Simulation summary

Q: What does DFT-r2SCAN give for weberite-type U₂Ba₂O₇?
A: The shear modulus is 53 GPa and the Young's modulus is 138 GPa.

Q: What does DFT-r2SCAN give for Na3VO4 (Pmn21)?
A: The shear modulus is 17 GPa and the Young's modulus is 47 GPa.

Q: What does r2SCAN+U give for ErVO₄ (erbium orthovanadate) (I4₁/amd)?
A: The shear modulus is 58 GPa and the Young's modulus is 153 GPa.

Task: estimate the DFT-r2SCAN result for ScHfN2 (I41/amd).
Answer: shear modulus 190 GPa and Young's modulus 454 GPa

Task: estimate the r2SCAN+rVV10 result for VNa₂KO₄ (I4̄2m).
Answer: shear modulus 20 GPa and Young's modulus 54 GPa

Task: estimate the DFT-r2SCAN result for Hf3GeC2 (P63/mmc).
Answer: shear modulus 130 GPa and Young's modulus 316 GPa

Q: What does DFT-r2SCAN give for WMn2Ni9 (P4/mmm)?
A: The shear modulus is 106 GPa and the Young's modulus is 272 GPa.

Q: What does DFT-r2SCAN give for TiMoN2 (P63/mmc)?
A: The shear modulus is 199 GPa and the Young's modulus is 497 GPa.

Q: What does DFT-r2SCAN give for TiCrAs2 (Pmma)?
A: The shear modulus is 67 GPa and the Young's modulus is 166 GPa.

Task: estimate the DFT-r2SCAN result for wurtzite lithium chloride.
Answer: shear modulus 9 GPa and Young's modulus 25 GPa
Measurements on LiCl (Fm-3m) find a shear modulus of 19.3 GPa. Measurements on LiCl (NaCl structure, Fm-3m) find a Young's modulus of 47.97 GPa (polycrystal, 298 K, Voigt-Reuss-Hill average of single-crystal constants, from single-crystal elastic constants).

Q: What does DFT-r2SCAN give for IrNi₃Er₄ (Pmm2)?
A: The shear modulus is 30 GPa and the Young's modulus is 81 GPa.

Q: What does r2SCAN+rVV10 give for KSrPO₄ (potassium strontium phosphate) (Pnma)?
A: The shear modulus is 38 GPa and the Young's modulus is 97 GPa.

Task: estimate the r2SCAN+rVV10 result for BiSr₂RbO₅ (P2₁/c).
Answer: shear modulus 24 GPa and Young's modulus 63 GPa

Q: What does DFT-r2SCAN give for ScPdAl (P-62m)?
A: The shear modulus is 36 GPa and the Young's modulus is 99 GPa.

Task: estimate the DFT-PBEsol result for Rb₂S₃ (rubidium trisulfide) (Cmc2₁).
Answer: shear modulus 9 GPa and Young's modulus 22 GPa

Q: What does DFT-r2SCAN give for WSrN₃ (P1)?
A: The shear modulus is 60 GPa and the Young's modulus is 154 GPa.

Q: What does DFT-r2SCAN give for Ho5NiPb3 (P63/mcm)?
A: The shear modulus is 37 GPa and the Young's modulus is 94 GPa.

Q: What does DFT-r2SCAN give for PdRh₃La₆ (P2₁/m)?
A: The shear modulus is 12 GPa and the Young's modulus is 34 GPa.

Task: estimate the r2SCAN+rVV10 result for BiTaO4 (Pnna).
Answer: shear modulus 48 GPa and Young's modulus 125 GPa

Task: estimate the r2SCAN+rVV10 result for MgB2 (I41/amd).
Answer: shear modulus 126 GPa and Young's modulus 300 GPa
In the lab, MgB2 (P6/mmm) shows a shear modulus of 115.6 GPa (polycrystal, 295 K, resonant ultrasound spectroscopy) and a Young's modulus of 272.5 GPa (ceramic, resonant ultrasound spectroscopy).

Q: What does DFT-r2SCAN give for Sc6ZnTe2 (P-62m)?
A: The shear modulus is 48 GPa and the Young's modulus is 119 GPa.

Task: estimate the r2SCAN+rVV10 result for Ag₂Pd₅Th (I4/mmm).
Answer: shear modulus 51 GPa and Young's modulus 137 GPa

Q: What does DFT-PBEsol give for A15 trivanadium silicide (Pm3̄n)?
A: The shear modulus is 50 GPa and the Young's modulus is 140 GPa.
In the lab, it shows a Young's modulus of 213 GPa (ultrasonic).

Task: estimate the DFT-r2SCAN result for Mo₃N₂ (C2/m).
Answer: shear modulus 168 GPa and Young's modulus 432 GPa

Q: What does DFT-r2SCAN give for NaKGeO₃ (Pna2₁)?
A: The shear modulus is 27 GPa and the Young's modulus is 68 GPa.

Task: estimate the DFT-r2SCAN result for Zn₃Ni (I4/mmm).
Answer: shear modulus 37 GPa and Young's modulus 101 GPa

Q: What does DFT-r2SCAN give for Cd₆PbO₈ (Fm3̄m)?
A: The shear modulus is 48 GPa and the Young's modulus is 127 GPa.

Task: estimate the DFT-r2SCAN result for Cu₃YO₄ (Pm3̄n).
Answer: shear modulus 53 GPa and Young's modulus 145 GPa

Task: estimate the DFT-r2SCAN result for SnHf₂Sc (Cmcm).
Answer: shear modulus 52 GPa and Young's modulus 130 GPa

Task: estimate the r2SCAN+rVV10 result for Zr₂Ba₃S₇ (I4/mmm).
Answer: shear modulus 35 GPa and Young's modulus 88 GPa
Measurements on Zr2Ba3S7 (P42/mnm) find a Young's modulus of 69 GPa (nanoindentation of a single crystal).

Task: estimate the r2SCAN+rVV10 result for SrSn2O3 (Pnma).
Answer: shear modulus 13 GPa and Young's modulus 33 GPa

Q: What does DFT-r2SCAN give for Li2Y4InGe4 (C2/m)?
A: The shear modulus is 52 GPa and the Young's modulus is 124 GPa.